{"compound": "trigonal In3AlN3Sb", "space_group": "P3m1", "method": "r²SCAN", "remark": "without LO-TO splitting", "highest optical phonon frequency at Γ [cm^-1]": 713}
{"compound": "PtGe2", "space_group": "Pnnm", "system": "+2% biaxial strain in the (001) plane, other dimensions held", "method": "PBEsol", "remark": "without LO-TO splitting", "highest optical phonon frequency at Γ [cm^-1]": 235}
{"compound": "full-Heusler FeCo2Ge", "system": "uniaxial ε_[110] = +2.4%, ε_⊥ = 0", "method": "r²SCAN", "remark": "without LO-TO splitting", "highest optical phonon frequency at Γ [cm^-1]": 252}
{"compound": "monoclinic Pd2InF8", "space_group": "C2/m", "method": "LDA", "remark": "without LO-TO splitting", "highest optical phonon frequency at Γ [cm^-1]": 598}
{"compound": "cubic Be3HgTe4", "space_group": "P-43m", "system": "-1.5% biaxial strain parallel to (110)", "method": "r²SCAN", "remark": "without LO-TO splitting", "highest optical phonon frequency at Γ [cm^-1]": 483}
{"compound": "monoclinic Ga2SbB2P5", "space_group": "Cm", "method": "HSE06", "remark": "without LO-TO splitting", "highest optical phonon frequency at Γ [cm^-1]": 765}
{"compound": "rhombohedral AgTaCl6", "space_group": "R-3", "system": "-0.75% biaxial strain parallel to (0001)", "method": "r²SCAN", "remark": "without LO-TO splitting", "highest optical phonon frequency at Γ [cm^-1]": 378}
{"compound": "monoclinic MgGeO3", "space_group": "P21/m", "method": "LDA", "remark": "without LO-TO splitting", "highest optical phonon frequency at Γ [cm^-1]": 868, "experiment": "MgGeO3 (R-3): highest zone-centre phonon = 722 cm⁻¹ (powder, Raman and infrared spectroscopy)"}
{"compound": "monoclinic ScAlPAs", "space_group": "Cm", "method": "PBEsol", "remark": "without LO-TO splitting", "highest optical phonon frequency at Γ [cm^-1]": 392}
{"compound": "rhombohedral Ba2CuZn", "space_group": "R3m", "method": "HSE06", "remark": "without LO-TO splitting", "highest optical phonon frequency at Γ [cm^-1]": 135}
{"compound": "rhombohedral VFe4AlSi2", "space_group": "R-3m", "method": "PET-OMat-S (machine-learned potential)", "remark": "without LO-TO splitting", "highest optical phonon frequency at Γ [cm^-1]": 376}
{"compound": "orthorhombic K2Na2TiTe4", "space_group": "C222", "method": "MACE-MPA-0+D3(BJ) (machine-learned potential)", "remark": "without LO-TO splitting", "highest optical phonon frequency at Γ [cm^-1]": 293}
{"compound": "rhombohedral CsLi2CeCl6", "space_group": "R-3", "method": "PBEsol", "remark": "without LO-TO splitting", "highest optical phonon frequency at Γ [cm^-1]": 297}
{"compound": "monoclinic W2SnS3Se3", "space_group": "Cm", "method": "rVV10", "remark": "without LO-TO splitting", "highest optical phonon frequency at Γ [cm^-1]": 353}
{"compound": "cubic Hf3TiRh4Bi4", "space_group": "P-43m", "method": "r²SCAN", "remark": "without LO-TO splitting", "highest optical phonon frequency at Γ [cm^-1]": 211}
{"compound": "hexagonal KZnP", "space_group": "P63/mmc", "method": "HSE06", "remark": "without LO-TO splitting", "highest optical phonon frequency at Γ [cm^-1]": 321}
{"compound": "rhombohedral In4GaN3As2", "space_group": "R3m", "method": "PBEsol", "remark": "without LO-TO splitting", "highest optical phonon frequency at Γ [cm^-1]": 524}
{"compound": "tetragonal V2Pt3", "space_group": "I4/mmm", "method": "PBEsol", "remark": "without LO-TO splitting", "highest optical phonon frequency at Γ [cm^-1]": 317}
{"compound": "orthorhombic MgAgZn", "space_group": "Imma", "method": "PBEsol", "remark": "without LO-TO splitting", "highest optical phonon frequency at Γ [cm^-1]": 275}
{"compound": "tetragonal NbCu", "space_group": "P4/mmm", "method": "PET-OMat-S (machine-learned potential)", "remark": "without LO-TO splitting", "highest optical phonon frequency at Γ [cm^-1]": 225}
{"compound": "rhombohedral ZnCrF6", "space_group": "R-3", "system": "-2.4% strain applied along the [0001] axis", "method": "r²SCAN", "remark": "without LO-TO splitting", "highest optical phonon frequency at Γ [cm^-1]": 649}
{"compound": "hexagonal In2O3", "space_group": "P63/mmc", "method": "LC-ωPBE+SOC", "remark": "without LO-TO splitting", "highest optical phonon frequency at Γ [cm^-1]": 645, "experiment": "In2O3 (Ia-3): highest zone-centre phonon = 636 cm⁻¹ (at 10 K, by Raman spectroscopy, on a single crystal)"}
{"compound": "CoRh2Au", "space_group": "I-4m2", "method": "r²SCAN", "remark": "doubtful: the result may have an error that comes from the set-up or the analysis; without LO-TO splitting", "highest optical phonon frequency at Γ [cm^-1]": 217}
{"compound": "La2AgCuSi2", "space_group": "P-6m2", "method": "PBEsol", "remark": "without LO-TO splitting", "highest optical phonon frequency at Γ [cm^-1]": 301}